MACE-MPA-0 (machine-learned potential) gives MoSnS4 (space group P-4m2) (remark: doubtful) a bulk modulus B0 of 78 GPa.
PET-OMat-S (machine-learned potential) gives ScTaPd₂Pb₂ (space group R3m, #160) a bulk modulus B0 of 107 GPa.
vdW-DF-cx predicts that PbGe (space group F-43m) (on the lattice of SnGe) has a bulk modulus B0 of 65 GPa.
AM05 predicts that antifluorite Mg₂Sn (space group Fm3̄m, #225) has a bulk modulus B0 of 44 GPa. When it is measured, the bulk modulus is 41.3 GPa (Voigt average from measured stiffnesses).
PET-OMat-S (machine-learned potential) predicts that MoMnB₄ (space group Pmmm, #47) has a bulk modulus B0 of 251 GPa.
MACE-MPA-0 (machine-learned potential) predicts that Ti₆ZnAlC₂ (space group P4/mmm, #123) has a bulk modulus B0 of 140 GPa.
MACE-MPA-0 (machine-learned potential) predicts that WC-type TaC has a bulk modulus B0 of 301 GPa. In experiments on TaC (rock salt, Fm-3m), the bulk modulus is 283 GPa (single crystal, from measured single-crystal elastic constants).
PBE+D3(BJ) predicts that AuBiO₂ (space group P4mm, #99) has a bulk modulus B0 of 68 GPa.
DFT (PBE) gives NaHgP (space group P6₃mc, #186) a bulk modulus B0 of 36 GPa.
PET-OMat-S (machine-learned potential) gives Ir3CoAl6 (space group P3m1) a bulk modulus B0 of 158 GPa.
PBE+D3(BJ) predicts that TiS₂ (space group P3̄m1, #164) (fixed SnS₂ cell) has a bulk modulus B0 of 10 GPa. In the lab, unstrained TiS2 (P-3m1) shows a bulk modulus of 45.9 GPa.
MACE-MPA-0 (machine-learned potential) gives Ba2YCu5S6 (space group C2/m) a bulk modulus B0 of 51 GPa.
DFT (LDA) gives PbSc₂Te₄ (space group R3̄m, #166) a bulk modulus B0 of 36 GPa.
DFT (PBE) predicts that TaCd₃ (space group Pm3̄m, #221) has a bulk modulus B0 of 101 GPa.
PET-MAD-S 1.6+D3(BJ) (machine-learned potential) gives Y₅AlAs₆ (space group P6̄m2, #187) a bulk modulus B0 of 62 GPa.
PET-MAD-S 1.6 (machine-learned potential) gives CaZrAg2Pb2 (space group P-62m) a bulk modulus B0 of 68 GPa.
DFT (PBEsol) gives WSiC2 (space group P3m1) a bulk modulus B0 of 240 GPa.
rVV10 predicts that Au (space group Fm3̄m, #225) has a bulk modulus B0 of 131 GPa. Experiment gives Au (Fm-3m) a bulk modulus of 173.5 GPa (fcc, 298 K).
rigid-ion Morse (force field) predicts that SnGe2O6 (space group C2) has a bulk modulus B0 of 10 GPa.
PET-OMAD-S (machine-learned potential) gives HfTa₄C₅ (space group C2/m, #12) a bulk modulus B0 of 291 GPa.
MACE-MPA-0+D3(BJ) (machine-learned potential) gives GaAlSb₂ (space group P4̄m2, #115) a bulk modulus B0 of 58 GPa.
MACE-MPA-0 (machine-learned potential) predicts that Ga3InBi4 (space group Cm) has a bulk modulus B0 of 38 GPa.
PW91 gives cubic GeTe (space group Fm-3m) a bulk modulus B0 of 50 GPa. As measured, GeTe (R3m) has a bulk modulus of 36.7 GPa (resonant ultrasound spectroscopy at room temperature).
AM05 predicts that rock-salt ScN (space group Fm3̄m, #225) (fixed HfN cell) has a bulk modulus B0 of 205 GPa. Experiment gives ScN (Fm-3m) a bulk modulus of 221 GPa (powder, synchrotron XRD in a diamond anvil cell to 53.9 GPa).